Computed values

Calculations on CdPbGeS4 [I-4, No. 82] with PET-MAD-S 1.6 (machine-learned potential) (remark: without LO-TO splitting) yield a highest phonon wavenumber at q = 0 (without LO–TO splitting) of 386 1/cm.
With PBEsol, we obtain for LiI [Fm-3m, No. 225] (at 4 GPa) (remark: without LO-TO splitting) a highest phonon wavenumber at q = 0 (without LO–TO splitting) of 233 1/cm. Experimentally, LiI (Fm-3m) has a highest zone-centre phonon of 144 cm⁻¹ (film, far-infrared transmission).
Calculations on WSSe [P-3m1, No. 164] (+3% biaxial strain in the (0001) plane, other dimensions held) with PBE+D3(BJ) (remark: without LO-TO splitting) yield a highest phonon wavenumber at q = 0 (without LO–TO splitting) of 407 1/cm. As measured, WSSe (Janus 2H-type monolayer, P3m1) has a highest zone-centre phonon of 423 cm⁻¹ (monolayer, 10 K, Raman).
With optB88-vdW, we obtain for Ga2NP [P3m1] (remark: without LO-TO splitting) a highest phonon wavenumber at q = 0 (without LO–TO splitting) of 530 1/cm.